DFT results

Au8 Bi1 In2 (P-1) (+1.6% biaxial strain in the (100) plane, other dimensions held) was studied in DFT (PBEsol), where its density of states N(E) averaged over approximately E_F ± 0.4 eV equals 0.327 states/eV per atom, its strain energy equals 7.677 meV per atom and its average in-plane normal stress (+ tensile, − compressive) equals 3.756 GPa. Ni2 Si2 W1 (I4/mmm) was studied in RPA@r2SCAN, where its formation energy per atom equals -0.11 eV/atom. Within WC, Al2 Fe2 Ir2 Mn1 Ti1 (P-4m2) is found to have a formation energy per atom of -0.54 eV/atom. Within QSGW, CsMg3ZnPAs2 (Pmm2) (-1.5% biaxial strain in the (010) plane) is found to have a calculated bandgap energy of 1.95 eV. When unstrained RuSi (P213) is measured, the band gap is 0.31 eV (activated resistivity). FeSi-type RuSi (P213) (+0.75% biaxial strain in the (111) plane) was studied in rVV10, where its calculated bandgap energy equals 0.21 eV. Within B1WC, Ba2SnTe3 (C2/c) is found to have a calculated bandgap energy of 2.46 eV. Ga1 La4 Zn2 (R-3m) was studied in PET-MAD-S 1.6 (machine-learned potential), where its lowest optical phonon frequency at Γ (imaginary shown as negative) equals 43.28 cm⁻¹. Y2V2O7 (Fd-3m) (at 3 GPa) was studied in DFT (PBEsol), where its net spin moment equals 0.18 μB per atom.